| Formula | Symmetry | Case | Functional | Remark | Result | experimental value |
|---|---|---|---|---|---|---|
| ZrRh₂(100) slab | Pnma | d_slab = 11.1 Å | DFT-PBEsol | - | workfunction 3.97 eV | - |
| CaPtSiGe₂(100) slab | I4mm | d_slab = 8.7 Å | hybrid DFT (HSE06) | doubtful | electronic density of states near the Fermi level (within about 0.2 eV) 0.288 states/eV per atom | - |
| PbBrI | R3̄m | - | hybrid DFT (HSE06) | - | calculated largest eigenvalue gap in the neighborhood of the Fermi level 2.809 eV; calculated gap between the highest occupied and lowest unoccupied levels 2.809 eV | - |
| Sc₅ZrP₆ | C2/m | - | PET-OMat-S (machine-learned potential) | - | formation enthalpy -1.51 eV/atom | - |
| Zr6CN | P-31c | neutral N vacancy, 32-atom cell | HSE12 | - | electronic density of states near the Fermi level (within about 0.4 eV) 0.571 states/eV per atom | - |
| RbLaSe₂ | R3̄m | Br on the Se site, 12.5% Br doping | DFT (LDA) | - | calculated largest eigenvalue gap in the neighborhood of the Fermi level 1.748 eV; calculated gap between the highest occupied and lowest unoccupied levels 0.000 eV | - |
| Ba3Y2MoO9 | P-3m1 | neutral O vacancy (6-fold site), 30-atom cell, from the pure elements | r2SCAN+rVV10 | - | formation energy 5.41 eV | - |
| InNbO3 | R-3 | sheet, 4 layers | DFT (r2SCAN) | - | CBM depth below vacuum 3.44 eV | - |
| SrGa2Al | Pnma | Si substituting for Al, 1 in 8 | hybrid DFT (HSE06) | - | ΔE_sub 0.43 eV | - |
| MgIn₂Po₄ | I4̄2m | - | PET-MAD-S 1.6 (machine-learned potential) | - | Hill-averaged shear modulus GH 10.66 GPa; Young's modulus (Voigt–Reuss–Hill average) 27.57 GPa; elastic stiffness coefficient c11 34.09 GPa; elastic stiffness coefficient c12 21.10 GPa; elastic stiffness coefficient c13 16.77 GPa; elastic stiffness coefficient c33 26.06 GPa | - |
| Ca₄Bi₄O₈IBr₃ | Cm | - | MACE-MPA-0 (machine-learned potential) | - | formation enthalpy -2.07 eV/atom | - |
| Fe₂Ni₅ | R3̄m | - | MACE-MPA-0 (machine-learned potential) | - | elastic stiffness coefficient c44 70.95 GPa; Poisson's ratio (Voigt–Reuss–Hill average) 0.312; longitudinal wave velocity of the polycrystalline aggregate 5.870 km/s; polycrystalline transverse sound velocity 3.070 km/s; θD from the mean sound velocity 456.7 K | - |
| stishovite (SiO2) | P42/mnm | (001) surface, 9.4 Å film | HSEsol | - | calculated Eg (direct) 4.450 eV | bulk SiO2 (P42/mnm): optical gap = 8.75 eV (single crystal, 290 K, optical absorption threshold) |
| Pt₂Sn₅(101̄1) slab | R3̄m | d_slab = 7.8 Å | PET-MAD-S 1.6 (machine-learned potential) | - | surface energy γ 0.64 J m⁻² | - |
| Rh₂CuGe | Fm3̄m | neutral N in an interstitial position, 32-atom supercell, elemental reference states | hybrid DFT (HSE06) | doubtful: it includes the strain energy of another functional's geometry | formation energy 3.39 eV | - |
| YSc₄InN₆ | Pm | neutral N vacancy (next to 1 In and 5 Sc), 24-atom supercell, elemental reference states | DFT (r2SCAN) | - | formation energy 3.35 eV | - |
| HfZrVTeSe5 | P1 | - | rVV10 | - | formation enthalpy -0.96 eV/atom | - |
| SnMoSe₃Te | Pm | 2D sheet, 2 ML | hybrid DFT (HSE06) | - | electronic density of states near the Fermi level (within about 0.2 eV) 0.203 states/eV per atom | - |
| IrRhCo2 | I-4m2 | - | DFT-PBEsol | - | longitudinal wave velocity of the polycrystalline aggregate 5.888 km/s; polycrystalline transverse sound velocity 3.386 km/s; θD from the mean sound velocity 488.6 K | - |
| ZrPdGe(001) slab | Pnma | d_slab = 11.5 Å | hybrid DFT (HSE06) | doubtful: it includes the strain energy of another functional's geometry | surface energy γ 2.31 J m⁻² | - |
| Cd₂Hg₃Se₂Te₃ | Cm | neutral Se-on-Te antisite (next to 1 Cd and 3 Hg), 30-atom host supercell | CAM-B3LYP | - | calculated largest eigenvalue gap in the neighborhood of the Fermi level 2.357 eV; calculated gap between the highest occupied and lowest unoccupied levels 2.357 eV | - |
| IrSn₂(311) slab | Fm3̄m | d_slab = 5.7 Å | HSEsol | doubtful: it includes the strain energy of another functional's geometry | surface energy γ 1.39 J m⁻² | - |
| Ti₂AlSn | P4/mmm | neutral C in an interstitial position, 32-atom supercell, elemental reference states | DFT (r2SCAN) | - | formation energy -0.61 eV | - |
| A15 Zr₃Au | - | - | DFT-PBEsol | - | electronic density of states near the Fermi level (within about 0.4 eV) 1.020 states/eV per atom | - |
| zinc blende ZnS | F4̄3m | As on the Zn site, 1 of 27 replaced | DFT (LDA) | doubtful: the moment doesn't fit the electron count, so bands are partly filled on this k-mesh | net spin magnetization integrated over the cell 0.750 Bohr magnetons; highest spin magnetic moment among all atomic sites 0.450 Bohr magnetons | - |
| K₈BC₇ | P1 | middle pair | HSE12 | - | calculated largest eigenvalue gap in the neighborhood of the Fermi level 2.119 eV; calculated gap between the highest occupied and lowest unoccupied levels 2.119 eV; net spin magnetization integrated over the cell 2 Bohr magnetons; highest spin magnetic moment among all atomic sites 0.169 Bohr magnetons | - |
| W₂RuPt | I4/mmm | - | PET-OMat-S (machine-learned potential) | - | bulk modulus B0 299 GPa | - |
| Sc₅As₄S | I4/m | - | OFR2 | - | electronic density of states near the Fermi level (within about 0.2 eV) 0.213 states/eV per atom | - |
| SrCuFeCoF₈ | Cmm2 | - | TM | doubtful: it includes the strain energy of another functional's geometry | ΔE_mix vs. Cmmm SrCuCo₂F₈ and Cmmm SrCuFe₂F₈ -0.746 meV atom⁻¹ | - |
| Ta₂Fe₃Sn | P6₃/mmc | neutral Ta-on-Sn antisite, 36-atom host supercell | DFT-PBEsol | - | electronic density of states near the Fermi level (within about 0.4 eV) 1.036 states/eV per atom; spin polarization ratio near the Fermi energy -3.32 %; net spin magnetization integrated over the cell 25.77 Bohr magnetons; highest spin magnetic moment among all atomic sites 1.556 Bohr magnetons | - |
| Y₆C₂PS₃ | C2/m | - | vdW-DF2 | doubtful: it includes the strain energy of another functional's geometry | formation enthalpy -1.73 eV/atom | - |
| In₂GaTe₂Se | I4mm | neutral Ga vacancy, 30-atom supercell, elemental reference states | DFT (r2SCAN) | - | formation energy -0.11 eV | - |